First-principles data

Crystal  Symmetry  System  Functional  Remark  Result  lab value
K3ClI2  P-3m1, #164  -  r²SCAN  -  lattice constant a 4.817 Å; lattice constant c 11.86 Å; density 2.834 g/cm³; mean distance to the nearest neighbour 3.373 Å; shortest distance from K to its first shell of neighbours 3.243 Å; longest distance from K to its first shell of neighbours 3.505 Å  -
ordered HgS0.25Se0.75  Cm, #8  -  r²SCAN+D3(BJ)-ATM  doubtful: it includes the strain energy of another functional's geometry  formation energy -0.2 eV/atom  -
δ-tungsten mononitride  -  -  LAK  -  volume 10 Å³/atom  volume 10.23 Å³/atom (diffraction)
ordered Mg0.5Zn0.5O  R-3m, #166  -  r²SCAN  -  static dielectric constant 16  -
barium manganese sulfide (Ba2MnS3)  P-6, #174  -  SevenNet-0 (machine-learned potential)  doubtful: it relaxed to a cell whose proportions differ from the given one's by over 8%  formation energy -1.4 eV/atom  -
AgBiGe2P4  I-4  -  DFT-LDA  -  density of states within about 0.2 eV of the Fermi level 0.190 states/eV per atom  -
LiBiV2O7  C2  -  r²SCAN  doubtful  mean electron effective mass 2.15 m_e  -
Mg2Co3Pd3C2  P-4m2  -  GGA-PBEsol  -  formation energy -0.1 eV/atom  -
Co2As  P4/nmm  -  DFT-LDA  -  net magnetic moment 0.2 μB/atom  -
Ni2Al  P-3m1  +2% biaxial strain in the (11-20) plane, other dimensions held  PET-OMAD-S (machine-learned potential)  -  energy relative to the unstrained cell 10.66 meV/atom; mean in-plane stress, positive in tension 7.249 GPa  -
copper indium scandium oxide (Cu2InScO4)  P-3m1, #164  -  GGA-PBE  -  bulk modulus 128 GPa  -
molybdenum iron boride (MoFe2B4)  Immm, #71  uniaxial strain ε = -0.5% along [010]  DFT-LDA  -  net magnetic moment 0.2 μB/atom  -